| Compound | Space group | Case | Theory | Remark | Result | measured |
|---|---|---|---|---|---|---|
| LaTlSSe | R3m | - | DD-RSH-CAM | - | theoretical band gap 2.68 eV | - |
| delafossite AgAlO2 | #166 | at 6 GPa | DFT-r2SCAN | - | elastic constant C33 572.7 GPa; elastic constant C44 11.77 GPa; Poisson's ratio (Hill average) 0.360 | - |
| Sn3N4 | #166 | - | DFT-r2SCAN | - | volume 13.1 Å³ per atom | - |
| WP2 | C2/m | +3% biaxial strain in the (100) plane | PET-OMat-S (machine-learned potential) | without LO-TO splitting | highest zone-center phonon frequency 460 cm⁻¹ | unstrained WP2 (C2/m): highest zone-centre phonon 508 cm⁻¹ (single crystal, Raman scattering) |
| CdZnHg2STe3 | #38 | - | Stillinger-Weber (force field) | without LO-TO splitting | highest zone-center phonon frequency 343 cm⁻¹ | - |
| RuAl2 | Fddd | -1.5% uniaxial strain along [010] | DFT-HSE06 | - | theoretical smallest direct gap 1.753 eV; energy relative to the unstrained cell 3.250 meV/atom; uniaxial stress, positive in tension -5.178 GPa | - |
| WOCl4 | #79 | - | DFT-HSE06 | - | theoretical smallest direct gap 2.997 eV | - |
| TaMoN2 | P-6 | - | PET-OMat-S (machine-learned potential) | - | shear modulus (Hill average) 122.9 GPa; Young's modulus (Hill average) 327.2 GPa; elastic constant C11 456.8 GPa; elastic constant C12 281.4 GPa; elastic constant C13 203.8 GPa; elastic constant C33 621.2 GPa | - |
| pyrochlore Sc2Si2O7 | - | -2% isotropic strain within the (111) plane | DFT-HSE06 | - | theoretical smallest direct gap 5.746 eV | - |
| Gd2B | #166 | - | PBEsol+U | - | density of states within about 0.2 eV of the Fermi level 0.979 states/eV per atom; mean Fermi velocity 2.652 10⁵ m/s; spin polarisation near the Fermi level -11.25 %; largest spin moment on one atom 7.102 μB | - |
| AgAuAl2Se4 | #82 | constrained to the AgAuGa2Se4 lattice | DFT-HSE06 | - | theoretical band gap 1.64 eV | - |
| CoNiGe2Si2 | R-3m | - | DFT-r2SCAN | - | density of states within about 0.2 eV of the Fermi level 0.180 states/eV per atom | - |